compound, space group, case, theory, remark, result, expt.
SrZrO2Br2, P4mm, -, GLLB-SC, doubtful, hole mass (harmonic mean over directions) 1.598 m_e, -
ordered NiS₀.₅Se₀.₅, P3m1, -, DFT (PBEsol), without LO-TO splitting, highest zone-center phonon frequency 378 cm⁻¹, -
Pd, -, -, DFT-LDA, -, volume 14.1 Å³ per atom, volume = 14.75 Å³/atom (diffraction)
FePt₂Ni₉, Cmmm, "+4.5% biaxial strain in the (001) plane, other dimensions held", DFT (PBE), -, mean distance to the nearest neighbour 2.589 Å; shortest distance from Fe to its first shell of neighbours 2.558 Å; longest distance from Fe to its first shell of neighbours 2.680 Å, -
Ge₅C₃, Pm, at 3 GPa, DFT (PBEsol), -, density of states within about 0.2 eV of the Fermi level 0.297 states/eV per atom, -
CdZn₂O₃, Cm, +2.25% uniaxial strain along [100], GLLB-SC, -, theoretical smallest direct gap 1.516 eV, -
rutile TiO2, P42/mnm, -0.75% uniaxial strain along [001], DFT (PBEsol), -, lattice constant a 4.603 Å; lattice constant c 2.917 Å; density 4.292 g/cm³; mean distance to the nearest neighbour 1.937 Å; shortest distance from O to its first shell of neighbours 1.937 Å; longest distance from O to its first shell of neighbours 1.981 Å, "unstrained TiO2 (rutile, P42/mnm): a = 4.593 Å, density = 4.24 g/cm³ (specific gravity of mineral)"
CuAu-ordered Ga₀.₅Al₀.₅N, P4̄m2, +2% biaxial strain in the (001) plane, MACE-MPA-0+D3(BJ) (machine-learned potential), -, lowest optical phonon at the zone centre (negative if imaginary) 250.4 cm⁻¹, -
ordered Rb₀.₅K₀.₅MgF₃, P4/mmm, -2.4% biaxial strain in the (001) plane, DFT (PBEsol), -, strain normal to the (001) plane 1.664 %, -
SnSiGeO₆, P1, -4.5% biaxial strain in the (001) plane, DFT (r2SCAN), -, theoretical band gap 3.73 eV, -
beta-Cu2P2O7, C2/m, -, CHGNet 0.3.0 (machine-learned potential), -, volume 11.5 Å³ per atom, volume = 10.91 Å³/atom (diffraction)
Li₂Gd₂FeGa₈, I4/mmm, -, PBE+U, -, formation energy -0.32 eV per atom, -
Sn3GeSi2N8, Pm, -, GLLB-SC, -, theoretical smallest direct gap 2.728 eV, -
Ga₂AsBr, R3m, -1% biaxial strain in the (0001) plane, rev-vdW-DF2, -, volume 27.9 Å³ per atom, -
ordered InTe₀.₅S₀.₅, R3̄m, at 1 GPa, SevenNet-0 (machine-learned potential), -, volume 26.8 Å³ per atom, -
molysite (FeCl₃), -, -, rVV10, -, theoretical smallest direct gap 0.637 eV, -
ZnNb2Se6, P42/mnm, -, PET-OMat-S (machine-learned potential), -, volume 24.2 Å³ per atom, -
Al2AsSb, R3m, +2.4% biaxial strain in the (10-10) plane, LAK, -, "energy relative to the unstrained cell 12.34 meV/atom; mean in-plane stress, positive in tension 2.959 GPa", -
W2Co2CuAl3, Pmmm, -0.75% biaxial strain in the (100) plane, PET-OMat-S (machine-learned potential), doubtful: it relaxed to a cell whose proportions differ from the given one's by over 8%, "energy relative to the unstrained cell 0.377 meV/atom; mean in-plane stress, positive in tension -0.654 GPa", -
EuCoGa₄, Cmcm, -, PBE+U, -, volume 18.5 Å³ per atom, -
CaLi₂, I4/mmm, -, DFT (PBEsol), -, lowest optical phonon at the zone centre (negative if imaginary) 175.6 cm⁻¹, -
SrTiO₃, R3m, +2.25% biaxial strain in the (11-20) plane, DFT-LDA, -, volume 11.9 Å³ per atom, unstrained SrTiO3 (Pm-3m): volume = 11.85 Å³/atom (diffraction)
K₂PdF₄, I4/mmm, -, DFT-LDA, doubtful: it includes the strain energy of another functional's geometry, formation energy -2.24 eV per atom, -
ordered CdS₀.₁Se₀.₉, Cm, +3% shear strain between [010] and [100], DFT (PBEsol), -, hole mass (harmonic mean over directions) 0.150 m_e; energy relative to the unstrained cell 1.423 meV/atom; shear stress 0.548 GPa, -